DFT results

SevenNet-l3i5 (machine-learned potential) gives 9R-BaRuO3 [R-3m, #166] (uniaxially strained by +0.75% along [1-100]) a volume of 14.4 Å³/atom. Experimentally, unstrained BaRuO3 (R-3m) has a volume of 13.78 Å³/atom (diffraction).

r²SCAN predicts that HfPd8 [I4/mmm] has a volume of 15.3 Å³/atom.

PBEsol gives TiCoGe [Pnma, #62] a volume of 13.4 Å³/atom.

HSE06 gives YHgPb [P63mc, #186] a volume of 26.5 Å³/atom.

HSE06 gives Zn3STe2 [P3m1] (+1% uniaxial strain along [1-100]) a volume of 26.0 Å³/atom.

GFN1-xTB (tight binding) gives RuIr7 [Fm-3m, #225] a volume of 15.0 Å³/atom.

PBEsol predicts that ZnMoF6 [P4/mmm, #123] (P4/mmm atomic arrangement with 67% mixed pairs) has a volume of 15.8 Å³/atom.

r2SCAN+rVV10 predicts that FeCo4Pt [P6/mmm, #191] has a volume of 11.8 Å³/atom.

rVV10 gives C4H6Cl10Ge4 [P-1, #2] a volume of 19.0 Å³/atom.

PBEsol gives Sn4SO7 [R3, #146] a volume of 12.1 Å³/atom.

r²SCAN gives Mg2Fe3In [R-3m, #166] a volume of 16.6 Å³/atom.

SevenNet-l3i5 (machine-learned potential) predicts that V6MnCo [Pm-3, #200] has a volume of 12.6 Å³/atom.